Computed values

Compound	Space group	Case	Functional	Remark	Result	expt.
Pb2TiNbO6	P4/mmm	-	revTPSS	-	density of states N(E) averaged over approximately EF ± 0.2 eV 0.239 states/eV per atom	-
Al3 Ti1	#12	-	LDA	-	density of states N(E) averaged over approximately EF ± 0.2 eV 0.518 states/eV per atom	-
Ba1 Tl2	#191	-	r2SCAN	-	density of states N(E) averaged over approximately EF ± 0.2 eV 0.742 states/eV per atom; ⟨vF⟩ 5.811 10⁵ m/s	-
InBi	Immm	-	PBEsol	-	density of states N(E) averaged over approximately EF ± 0.2 eV 0.442 states/eV per atom; ⟨vF⟩ 11.53 10⁵ m/s	-
HfTiSSe3	P3m1	-	PBE+D3(BJ)	doubtful	density of states N(E) averaged over approximately EF ± 0.2 eV 0.186 states/eV per atom	-
CoSiH3	Cmcm	at 4 GPa	r²SCAN+rVV10	-	density of states N(E) averaged over approximately EF ± 0.2 eV 0.091 states/eV per atom	-
Co1 Ni1 Ru2	#156	-	PBEsol	-	density of states N(E) averaged over approximately EF ± 0.2 eV 1.227 states/eV per atom; spin polarization P close to the Fermi level -22.07 %; highest spin moment of any atom 1.556 μB	-
C1 N1 Nb1 Ti1	#160	on the lattice of CrNbCN	PBE	-	density of states N(E) averaged over approximately EF ± 0.2 eV 0.354 states/eV per atom	-
Cu2 In3 Sn1	#38	-	r2SCAN	-	density of states N(E) averaged over approximately EF ± 0.2 eV 0.358 states/eV per atom	-
C2 Co3 Cu3 Mg2	#115	-	LDA	-	density of states N(E) averaged over approximately EF ± 0.2 eV 0.572 states/eV per atom	-
rock salt HfN	-	-	TPSS	-	density of states N(E) averaged over approximately EF ± 0.2 eV 0.306 states/eV per atom; ⟨vF⟩ 10.85 10⁵ m/s; shear modulus (VRH average) 159.2 GPa; Young's modulus E in the Hill approximation 401.7 GPa; single-crystal elastic constant C11 621.2 GPa; single-crystal elastic constant C12 110.1 GPa	shear modulus = 141 GPa (isotropic average), Young's modulus = 420 GPa (ceramic, 298 K, stoichiometric, porosity unknown), C11 = 679 GPa (295 K, neutron scattering), C12 = 119 GPa (rock salt)
TaMoCN	P3m1	-	PBEsol	-	density of states N(E) averaged over approximately EF ± 0.2 eV 0.260 states/eV per atom	-
InGaPBi	R3m	-	r2SCAN	-	density of states N(E) averaged over approximately EF ± 0.2 eV 0.021 states/eV per atom	-
C1 N2 Zr3	#71	-	LDA	-	density of states N(E) averaged over approximately EF ± 0.2 eV 0.293 states/eV per atom	-
SnGe	P63/mmc	-	r2SCAN	-	density of states N(E) averaged over approximately EF ± 0.2 eV 0.496 states/eV per atom; ⟨vF⟩ 10.18 10⁵ m/s; shear modulus (VRH average) 20.91 GPa; Young's modulus E in the Hill approximation 56.11 GPa; relative energy vs. the wurtzite polymorph 258.4 meV/atom; VRH Poisson's ratio 0.342	-
Al1 Mo6 Pt1	#200	-2% uniaxial strain along [001]	PBEsol	doubtful	density of states N(E) averaged over approximately EF ± 0.2 eV 0.605 states/eV per atom	-
Ce1 Ni4 Zr1	#216	-3% biaxial strain in the (001) plane	PBEsol	-	density of states N(E) averaged over approximately EF ± 0.2 eV 1.443 states/eV per atom; strain energy 18.17 meV/atom; mean biaxial stress (tension positive) -7.152 GPa	-
Mo1 Se4 Ta1	#8	+2% biaxial strain in the (100) plane	optB88-vdW	-	density of states N(E) averaged over approximately EF ± 0.2 eV 0.524 states/eV per atom	-
rock salt HgTe	#225	started as rocksalt	PBEsol	-	density of states N(E) averaged over approximately EF ± 0.2 eV 0.569 states/eV per atom; ⟨vF⟩ 8.646 10⁵ m/s; shear modulus (VRH average) 19.73 GPa; Young's modulus E in the Hill approximation 53.30 GPa; energy relative to the P3221 phase 43.15 meV/atom; VRH Poisson's ratio 0.351	HgTe (F-43m): shear modulus = 14.7 GPa, Young's modulus = 39.4 GPa (290 K, Hill average from single-crystal stiffnesses), Poisson's ratio = 0.344 (isotropic average of measured elastic constants)
FeNiSi4	R-3m	-	PBE	-	density of states N(E) averaged over approximately EF ± 0.2 eV 0.424 states/eV per atom	-
β-LiAl	-	-	revPBE	-	density of states N(E) averaged over approximately EF ± 0.2 eV 0.184 states/eV per atom; ⟨vF⟩ 5.505 10⁵ m/s	-
YGa2	P6/mmm	-	LAK	-	density of states N(E) averaged over approximately EF ± 0.2 eV 0.365 states/eV per atom; ⟨vF⟩ 6.972 10⁵ m/s	-
NaCl-type LaS	-	at 1.5 GPa	PBE+SOC	-	density of states N(E) averaged over approximately EF ± 0.2 eV 0.538 states/eV per atom; ⟨vF⟩ 7.319 10⁵ m/s	-
Fe1 Nb1 S4	#187	-	PBE+D3(BJ)	-	density of states N(E) averaged over approximately EF ± 0.2 eV 0.671 states/eV per atom; spin polarization P close to the Fermi level -15.60 %; highest spin moment of any atom 1.503 μB	-
L12 HfRh₃	-	at 5 GPa	PBEsol	-	density of states N(E) averaged over approximately EF ± 0.2 eV 0.828 states/eV per atom; ⟨vF⟩ 4.513 10⁵ m/s; melting temperature 2524 K	HfRh3 (Pm-3m) at ambient pressure: melting point = 2278 K (quoted from Okamoto's review of the experimental Hf-Rh phase diagram)
PdSn4	Ccce	-1.5% uniaxial strain along [001], other dimensions held	r2SCAN	-	density of states N(E) averaged over approximately EF ± 0.2 eV 0.344 states/eV per atom; strain energy 1.968 meV/atom; σ (uniaxial, tension positive) -1.632 GPa	-
Sb2 Sn3	#224	on the lattice of Zn3Sb2	PBEsol	doubtful: the k-mesh, or the interpolation on it, may be too coarse	density of states N(E) averaged over approximately EF ± 0.2 eV 0.506 states/eV per atom	-
Pt1 S8 Sn2 V1	-	2D sheet, -1.6% biaxial strain in its plane	PBE	-	density of states N(E) averaged over approximately EF ± 0.2 eV 0.263 states/eV per atom; spin polarization P close to the Fermi level 99.86 %; highest spin moment of any atom 0.934 μB	-
IrPd3Si4	Pm	on the lattice of IrNi3Si4	PBE	-	density of states N(E) averaged over approximately EF ± 0.2 eV 0.199 states/eV per atom	-
ordered Nb₀.₅Ta₀.₅P	#187	-3% uniaxial strain along [1-100], other dimensions held	optB88-vdW	-	density of states N(E) averaged over approximately EF ± 0.2 eV 0.169 states/eV per atom; ⟨vF⟩ 3.605 10⁵ m/s	-
ε-FeSi-type NiSi	-	-	WC	-	density of states N(E) averaged over approximately EF ± 0.2 eV 0.334 states/eV per atom	-
Hg1 O3 Pb1	#155	-	PBE+D3	doubtful	density of states N(E) averaged over approximately EF ± 0.2 eV 0.137 states/eV per atom	-